Q: What does PBEsol give for Ti4Cr (I4/m)?
A: The mean atomic volume is 15.4 Å3/atom.

Task: estimate the r2SCAN result for CuLu3Sb2Te2 (P-4m2).
Answer: mean atomic volume 35.7 Å3/atom

Task: estimate the PBEsol result for HfGaAl2 (Fmmm).
Answer: mean atomic volume 16.8 Å3/atom

Measurements on AuCu (P4/mmm) find a volume of 14.39 Å³/atom (diffraction).
Task: estimate the optB88-vdW result for AuCu (Pmmn) (remark: doubtful: it relaxed to a cell whose proportions differ from the given one's by over 8%).
Answer: mean atomic volume 15.3 Å3/atom

Q: What does PBEsol give for ordered In0.25Ga0.75As (Pmm2)?
A: The mean atomic volume is 24.0 Å3/atom.

Task: estimate the PBEsol result for ordered CdS0.6Se0.4 (R-3m).
Answer: mean atomic volume 20.7 Å3/atom

Q: What does r2SCAN give for KTlSeS (Ima2)?
A: The mean atomic volume is 28.1 Å3/atom.

Task: estimate the PBEsol result for Mg3SSeTe (Cm).
Answer: mean atomic volume 27.0 Å3/atom

Task: estimate the r2SCAN result for Ti4AuGaC2 (P-6m2).
Answer: mean atomic volume 13.7 Å3/atom

Q: What does MACE-MPA-0 (machine-learned potential) give for CsK2AsO4 (I-42m) (external pressure of 10 GPa)?
A: The mean atomic volume is 17.3 Å3/atom.

Experimentally, unstrained AgInO2 (R-3m) has a volume of 14.63 Å³/atom (diffraction).
Q: What does WC give for delafossite silver indium oxide (ε_[11-20] = -3%, uniaxial)?
A: The mean atomic volume is 14.7 Å3/atom.

In experiments on Fe4N (P-43m), the volume is 10.89 Å³/atom (diffraction).
Task: estimate the HSE06 result for gamma′-tetrairon nitride.
Answer: mean atomic volume 11.1 Å3/atom

Task: estimate the SevenNet-l3i5 (machine-learned potential) result for Na2SnZrSe2S2 (P2/m).
Answer: mean atomic volume 24.6 Å3/atom

Q: What does CHGNet 0.3.0 (machine-learned potential) give for La6Sb3Se2S (C2/m) (ε_[010] = +1.5%, uniaxial)?
A: The mean atomic volume is 31.4 Å3/atom.

Task: estimate the PBEsol result for NaHF (C2/m).
Answer: mean atomic volume 12.4 Å3/atom

Task: estimate the MACE-MPA-0+D3(BJ) (machine-learned potential) result for BaCoAsO6 (P312).
Answer: mean atomic volume 13.5 Å3/atom

Task: estimate the r2SCAN result for ordered Zn0.5Hg0.5Te (Pmn2_1) (external pressure of 1 GPa).
Answer: mean atomic volume 31.1 Å3/atom

As measured, Cu2GeSe3 (Cc) has a volume of 21.48 Å³/atom (293 K, diffraction).
Task: estimate the PET-OMat-S (machine-learned potential) result for orthorhombic copper germanium selenide.
Answer: mean atomic volume 22.3 Å3/atom

As measured, unstrained TiIr (P4/mmm) has a volume of 14.74 Å³/atom (diffraction).
Q: What does vdW-DF-C09 give for TiIr (Cmmm) ((001) biaxial strain, ε = -0.75%)?
A: The mean atomic volume is 14.5 Å3/atom.

When unstrained ScAlO3 (Pnma) is measured, the volume is 9.30 Å³/atom (283 K, diffraction).
Task: estimate the PBEsol result for scandium aluminate (P2_1/m) ((100) biaxial strain, ε = -1.5%).
Answer: mean atomic volume 11.6 Å3/atom

Q: What does PET-OMat-S (machine-learned potential) give for Ni2AgZn (P4/mmm) (at 6 GPa)?
A: The mean atomic volume is 12.6 Å3/atom.

In the lab, unstrained TiCr2 (P63/mmc) shows a volume of 14.05 Å³/atom (diffraction).
Q: What does PET-OMat-S (machine-learned potential) give for C15 TiCr2 (ε_[111] = +1%, uniaxial)?
A: The mean atomic volume is 13.5 Å3/atom.

Task: estimate the r²SCAN+SOC result for SrAuPtSi2 (I-4m2).
Answer: mean atomic volume 19.0 Å3/atom

Experiment gives unstrained Zn3MoN4 (Pmn21) a volume of 12.33 Å³/atom (295 K, diffraction).
Task: estimate the vdW-DF-cx result for Zn3MoN4 (Pmn2_1) ((001) biaxial strain, ε = -2%).
Answer: mean atomic volume 11.9 Å3/atom

Q: What does r2SCAN give for ordered InP0.25As0.75 (I-42m)?
A: The mean atomic volume is 27.8 Å3/atom.

Q: What does PBEsol+U give for titanium orthosilicate (P6_3mc)?
A: The mean atomic volume is 21.0 Å3/atom.

Task: estimate the PBEsol result for TiMoAuAl (Pmmm).
Answer: mean atomic volume 15.3 Å3/atom

Q: What does PET-OMat-S (machine-learned potential) give for GaAl6Sb7 (R3m)?
A: The mean atomic volume is 30.2 Å3/atom.

Q: What does SevenNet-0 (machine-learned potential) give for SrCaPt2Ga (Imm2) ((010) biaxial strain, ε = -1.5%)?
A: The mean atomic volume is 22.6 Å3/atom.

Q: What does HSE06 give for Sr2MgN6C6O6 (R-3)?
A: The mean atomic volume is 10.7 Å3/atom.

Task: estimate the PBEsol result for ordered HgS0.375Se0.625 (R3m).
Answer: mean atomic volume 27.5 Å3/atom

Q: What does r2SCAN give for NaLi2AcP2 (P-3m1)?
A: The mean atomic volume is 20.3 Å3/atom.